Formula & Symmetry & System & Method & Remark & Result & measured \\
\hline
Cd2SnGeP4 & I-4 & +3.6% biaxial strain in the (100) plane, other dimensions held & revTPSS & - & calculated energy band gap 0.38 eV & - \\
D019 Fe$_{3}$Sn & P6$_{3}$/mmc, No. 194 & -1% uniaxial deformation along [1$\bar{1}$00] & PBEsol+DMFT & - & largest lasting magnetic moment of any d shell in the paramagnetic regime 1.922 μB; largest instantaneous d-electron local moment 2.396 μB & - \\
Mg2HgN2 & C2/m & - & HSE06 & - & bulk modulus K 84 GPa & - \\
Ge3Si3C2 & Pmm2 & at 1.5 GPa & r²SCAN & without LO-TO splitting & highest phonon wavenumber at q = 0 (without LO–TO splitting) 642 cm^-1 & - \\
tetragonal GeTeTi & P4/nmm, No. 129 & - & PBEsol+DMFT & - & largest lasting magnetic moment of any d shell in the paramagnetic regime 0.083 μB; largest instantaneous d-electron local moment 1.622 μB; effective mass enhancement 1.124 & - \\
MoB & I41/amd & - & r2SCAN+SOC & - & volume per atom 10.3 Å3/atom & volume = 10.23 Å³/atom (diffraction) \\
K2Li4BiAs & Pmm2 & - & MS2 & - & calculated energy band gap 0.60 eV & - \\
rhombohedral C$_{7}$Ge$_{5}$Ti$_{2}$ & R3m, No. 160 & - & HSE06 & - & volume per atom 12.2 Å3/atom & - \\